First-principles data

Formula & Symmetry & Case & measured & Method & Remark & Result \\
\hline
orthorhombic indium lithium fluoride (InLi2F3) & Immm, orthorhombic & at 4.5 GPa & - & r²SCAN+D3(BJ)-ATM & - & volume per atom 11.2 A^3/atom \\
Sb2S3 & - & two-dimensional (2D) nanosheet & - & HSE06@PBE & - & calculated minimum direct band gap 1.888 eV \\
rosiaite-type PbSb2O6 & - & +1.5% biaxial strain in the (11-20) plane & PbSb2O6 (P-31m): optical gap = 3.54 eV (taking the edge as indirect, at an unstated temperature, by diffuse reflectance, on a powder) & r²SCAN0 & doubtful: the step to a band edge, which was taken from another method's bands, may not hold here & calculated bandgap 4.28 eV \\
orthorhombic TiGeO4 & Cmmm, orthorhombic & at 5 GPa & - & PBE & - & volume per atom 10.1 A^3/atom \\